Formula  Symmetry  experiment  Method  Remark  Calculated band gap [eV]
zinc beryllium telluride (ZnBe3Te4)  I-42m, #121  -  G0W0 with spin-orbit coupling  -  2.89
Na2AgSc3Se6  P-31m  -  DD-RSH-CAM with spin-orbit coupling  -  2.20
TaCd8Zn7Si16P32  I-4, #82  -  HSE06  -  0.61
orthorhombic Ba2SiO4  Pnma  -  HSE06  -  6.48
titanium tin oxide (TiSn2O4)  P42/mbc, #135  optical gap 1.5 eV (roughly, the onset of the photovoltage, at an unstated temperature, by surface photovoltage spectroscopy, on a powder)  r2SCANh  -  1.87
zinc telluride (ZnTe)  -  band gap 2.26 eV (298 K)  HSE06  -  2.30
SrYF5  C2/c  -  DD-r2SCANH with spin-orbit coupling  -  12.59
radium strontium oxide (RaSrO2)  R-3m, #166  -  HSE06  -  3.84
gadolinium indium oxide (Gd3InO6)  R-3, #148  -  HSE06  -  5.02
ZrSbSe  C2/m, #12  -  HSE06  -  0.00
calcium magnesium selenide (CaMg26Se27)  Fm-3m, #225  -  r2SCANh  -  3.09
RbHoTe2  R-3m  -  HSE06  4f levels left out  1.97
In2Te2Se  R-3m, #166  -  HSE06  -  0.00
calcium magnesium sulfide (CaMgS2)  R-3m, #166  -  DD-RSH-CAM  -  4.52
Ag2HgSiSeS3  Cm  -  HSE06  -  1.35
yttrium antimonide (Y5Sb3)  P63/mcm, #193  -  r²SCAN  -  0.00